First-principles data

Q: What does PET-MAD-S 1.6 (machine-learned potential) give for monoclinic intermetallic Ru3Al5 (space group P2/m) (remark: without LO-TO splitting)?
A: The ω_max(Γ) is 399 cm⁻¹.

Task: estimate the rVV10 result for tetragonal manganese aluminum (space group P4/mmm) (at 15 GPa) (remark: doubtful: the cells may differ in a second way, such as a distortion that only some of them made, so their differences needn't come from the stated change; without LO-TO splitting).
Answer: ω_max(Γ) 387 cm⁻¹

Q: What does PBEsol+D3(BJ) give for HgSe (space group P42/mnm)?
A: The computed band-gap energy is 0.0 eV.
As measured, HgSe (F-43m) has a band gap of 0.0 eV (zero-gap material).

Task: estimate the hybrid DFT (HSE06) result for orthorhombic intermetallic MgIr3 (space group Imm2) (-2.25% biaxial strain in the (001) plane).
Answer: mean density of states in a window of roughly ±0.2 eV centred on E_F 0.337 states/eV per atom, ⟨v_F⟩ 7.467 10⁵ m/s, total energy per atom referenced to zero strain 26.60 meV/atom and mean biaxial stress (tension positive) -13.78 GPa

Task: estimate the rVV10 result for C15 LaNi2.
Answer: mean density of states in a window of roughly ±0.2 eV centred on E_F 0.588 states/eV per atom

Q: What does r2SCAN+SOC give for L11 PtCu (space group R-3m)?
A: The computed band-gap energy is 0.0 eV.

Task: estimate the r2SCAN+rVV10+SOC result for BaAu2Ni (space group R-3m).
Answer: volume 23 Å³ per atom

Q: What does SevenNet-l3i5 (machine-learned potential) give for orthorhombic Ga2TaAsO8 (space group Cmmm)?
A: The G_VRH is 93.36 GPa, the VRH-averaged elastic modulus E is 238.0 GPa, the isotropic Poisson ratio (VRH) is 0.275, the aggregate compressional wave velocity V_P is 6.660 km s⁻¹, the transverse wave speed c_T in a polycrystalline solid is 3.711 km s⁻¹ and the Θ_D (elastic) is 558.6 K.

Q: What does SevenNet-l3i5 (machine-learned potential) give for orthorhombic RbKCsTiOF5 (space group Imm2) (remark: without LO-TO splitting)?
A: The ω_max(Γ) is 839 cm⁻¹.

Task: estimate the HSE06+BSE result for SiBr4 (space group I-42m).
Answer: exciton binding energy (lowest direct state) 2.330 eV, excitation energy of the lowest-lying bright excitonic state 4.182 eV and RI at 589 nm (incl. excitons) 1.805

Q: What does DFT (r2SCAN) give for rhombohedral intermetallic TaW3Mo3Al (space group R3)?
A: The volume is 16 Å³ per atom.

Task: estimate the mBEEF result for orthorhombic lanthanum scandium selenide LaScSe3 (space group Pnma).
Answer: hole effective mass (harmonic mean over directions) 0.430 mₑ

Task: estimate the hybrid DFT (HSE06) result for hexagonal gallium(III) sulfide (space group P61) (+2% biaxial strain in the (0001) plane).
Answer: computed band-gap energy 2.9 eV
Experiment gives unstrained Ga2S3 (Cc) a band gap of 3.2 eV.

Task: estimate the HISS result for monoclinic calcium vanadium oxide Ca3VO4 (space group P2/c).
Answer: volume 13 Å³ per atom

Q: What does DFT (r2SCAN) give for tetragonal strontium gold copper germanide SrAuCuGe2 (space group I-4m2)?
A: The electrical resistivity at 300 K is 17 μΩ-cm.

Task: estimate the PBEsol+DMFT result for RuCo2Ga (space group Fm-3m) (on the lattice of FeCo2Ga).
Answer: computed band-gap energy 0.0 eV

Q: What does DFT (PBEsol) give for orthorhombic NaAcPb2Se3S (space group Immm)?
A: The volume is 28 Å³ per atom.

Task: estimate the DFT (PBEsol) result for monoclinic Mg2Sc2MoWO8 (space group C2/m) (-0.75% uniaxial strain along [010]) (remark: not the ground state).
Answer: highest spin magnetic moment among all atomic sites 0.974 μB, total energy per atom referenced to zero strain 0.426 meV/atom and uniaxial stress (tension positive) -1.606 GPa

Task: estimate the hybrid DFT (HSE06) result for monoclinic Ag4Cd2Si2Se7S (space group Pm).
Answer: mean S NN distance 2.140 Å and mean Se NN distance 2.286 Å

Task: estimate the DFT (r2SCAN) result for monoclinic MgCdZn2S3Se (space group Cm).
Answer: volume 22 Å³ per atom

Q: What does DFT (r2SCAN) give for tetragonal tantalum vanadium germanide TaVGe (space group I4/mmm)?
A: The mean density of states in a window of roughly ±0.2 eV centred on E_F is 0.561 states/eV per atom, the polarization-averaged intraband plasma energy is 3.956 eV, the ω_p (basal plane) is 3.962 eV, the Drude plasma energy ħω_p along the c axis is 3.943 eV, the direction-averaged ρλ is 13.59 10⁻¹⁶ Ω m² and the ρλ figure of merit for basal-plane transport is 13.63 10⁻¹⁶ Ω m².

Q: What does DFT (r2SCAN) give for rhombohedral Pb2MgN6C6O6 (space group R-3)?
A: The electron band mass is 1.14 mₑ.

Task: estimate the DFT (PBEsol) result for rhombohedral intermetallic LaPt2Al (space group R-3m).
Answer: K_0 112 GPa

Task: estimate the optPBE-vdW result for α-tin monosulfide (space group Pnma) (-1% uniaxial strain along [001]).
Answer: total energy per atom referenced to zero strain 0.166 meV/atom and uniaxial stress (tension positive) -0.167 GPa

Task: estimate the DFT (r2SCAN) result for rhombohedral intermetallic CaPtAl2 (space group R3m).
Answer: phonon contribution to the basal-plane electrical resistivity at room temperature 11.71 μΩ-cm, c-axis electron-phonon resistivity at room temperature 25.97 μΩ-cm, λ 0.391 and electronic mean free path ℓ at room temperature 10.87 nm

Task: estimate the DFT (PBEsol) result for CuPSe (space group Pmn21).
Answer: mean density of states in a window of roughly ±0.2 eV centred on E_F 0.455 states/eV per atom, G_VRH 23.77 GPa, VRH-averaged elastic modulus E 65.57 GPa, isotropic Poisson ratio (VRH) 0.379, aggregate compressional wave velocity V_P 4.650 km s⁻¹ and transverse wave speed c_T in a polycrystalline solid 2.051 km s⁻¹

Task: estimate the DFT (r2SCAN) result for orthorhombic zirconium nitride Zr4N (space group Cmmm).
Answer: formation energy from the elements -0.8 eV atom⁻¹

Task: estimate the PET-MAD-S 1.6 (machine-learned potential) result for tetragonal BaGaSiF (space group P4/nmm).
Answer: minimum optical phonon frequency ω_min at the Γ point (imaginary modes negative) 70.46 cm⁻¹

Q: What does DFT-LDA give for BSe (space group Fm-3m) (remark: doubtful: it includes the strain energy of another functional's geometry)?
A: The energy per atom referenced to the R-3m structure is 1007 meV/atom.

Q: What does DFT (r2SCAN) give for Bi2Te3 (space group P21/m)?
A: The volume is 38 Å³ per atom.
Experiment gives Bi2Te3 (R-3m) a volume of 33.95 Å³/atom (diffraction).

Q: What does hybrid DFT (HSE06) give for rhombohedral B4PAsSb2 (space group R3m)?
A: The computed band-gap energy is 1.1 eV.

Q: What does DFT (r2SCAN) give for monoclinic yttrium gallium oxide Y3Ga5O4 (space group C2)?
A: The minimum optical phonon frequency ω_min at the Γ point (imaginary modes negative) is -172.9 cm⁻¹.